Calculations on rock-salt lead(II) telluride (Fm-3m) (-2% uniaxial strain along [001]) with GFN1-xTB (tight binding) yield a volume of 30 Å³/atom. As measured, unstrained PbTe (Fm-3m) has a volume of 33.60 Å³/atom (diffraction).

With DFT-PBEsol, we obtain for Ni3Cu3Sn2 (Pm) (at 5 GPa) a volume of 13 Å³/atom.

Calculations on WSSe (P-3m1) with r2SCAN+rVV10 yield a volume of 19 Å³/atom.

Calculations on ScGaO3 (P63/mmc) with DFT (LDA) yield a volume of 11 Å³/atom.

Calculations on W3MoO12 (P4) (-2% biaxial strain in the (001) plane) with PET-OMAD-S (machine-learned potential) yield a volume of 13 Å³/atom.

Calculations on TiSi2O6 (C2) with SevenNet-0 (machine-learned potential) yield a volume of 16 Å³/atom.

With DFT-PBE, we obtain for NaLiTaNbO6 (R3) (+3.6% uniaxial strain along [0001]) a volume of 13 Å³/atom.

With DFT-PBE, we obtain for Pt4GeSi3 (Pmc21) (+2% uniaxial strain along [010]) a volume of 16 Å³/atom.

Calculations on Ni3Pb2S2 (R-3m) with DFT-PBEsol yield a volume of 17 Å³/atom. When it is measured, the volume is 17.51 Å³/atom (diffraction).

With GFN1-xTB (tight binding), we obtain for Ga5AlP3As3 (Pmm2) (+1% uniaxial strain along [001]) a volume of 23 Å³/atom.

With DFT-PBEsol, we obtain for PbSn4Te5 (I4/mmm) a volume of 32 Å³/atom.

With SevenNet-0 (machine-learned potential), we obtain for Au3Ag4In5 (Cm) a volume of 21 Å³/atom.

Calculations on Al3PN2 (Cmc21) (-4.5% uniaxial strain along [001]) with CHGNet 0.3.0 (machine-learned potential) yield a volume of 13 Å³/atom.

With MACE-MPA-0 (machine-learned potential), we obtain for TiMo3N4 (P2/m) (-1.6% biaxial strain in the (100) plane) a volume of 10 Å³/atom.

With rigid-ion Morse (force field), we obtain for zirconium orthosilicate (ZrSiO4) (I41/amd) (+0.75% biaxial strain in the (001) plane) a volume of 11 Å³/atom. When unstrained ZrSiO4 (I41/amd) is measured, the volume is 10.90 Å³/atom (diffraction).

Calculations on Pb6S3SeTe2 (C2/m) (-0.5% biaxial strain in the (100) plane) with DFT (LDA) yield a volume of 27 Å³/atom.